[DFT-r2SCAN] triclinic Cu2 O6 Ru1 W1 (space group P-1): volume per atom = 10.9 Å³/atom
[DFT-r2SCAN] cubic Al1 Ga1 Pt1 (space group F-43m): ΔH_f = -0.81 eV/atom
[DFT-r2SCAN] trigonal PaCmFe4 (space group P-3m1): ΔH_f = 0.03 eV/atom
[DFT-HSE06] ilmenite silver bismuthate: calculated bandgap = 0.00 eV [measured: optical gap 0.8 eV (diffuse reflectance)]
[DFT-r2SCAN] tetragonal Ir2 Nb1 Zn1 (space group I4/mmm): rigidity modulus = 101 GPa, elastic modulus (E) = 268 GPa
[DFT-r2SCAN] hexagonal As2 B1 Fe3 Mn3 (space group P-62m): magnetic moment per atom = 1.67 μ_B/atom
[r2SCAN+U] monoclinic Co1 Ga1 O3 (space group C2/m), without spin polarization: density = 6.02 g/cm^3
[DFT-r2SCAN] cubic Au1 Cs1 Sn2(2 1 0) slab (space group Fd-3m): surface energy per unit area = 0.34 J/m2
[DFT-r2SCAN] orthorhombic K2 Sn1 Te3(0 1 0) slab (space group Cmce): surface energy per unit area = 0.20 J/m2
[r2SCAN+rVV10] trigonal Bi2 Co1 Rh1 (space group P-3m1): maximum on-site magnetic moment = 1.64 Bohr magnetons, μ_0M = 0.24 T, spin polarization ratio at the Fermi energy (absolute value) = 16 %, energetic preference for ferromagnetism over the lowest-lying alternative ordering = 4 meV per magnetic atom
[DFT-r2SCAN] hexagonal calcium carbonate (space group P6_3/mmc): volume per atom = 14.8 Å³/atom [measured: CaCO3 (R-3c): volume 12.25 Å³/atom (295 K, diffraction)]
[DFT-r2SCAN] Pd5Ag2Si3 (space group Pmc21): density = 9.33 g/cm^3, ΔE vs. competing phases = 37 meV/atom, cohesive energy = 4.50 eV/atom, Fermi-level density of states = 0.19 per eV per atom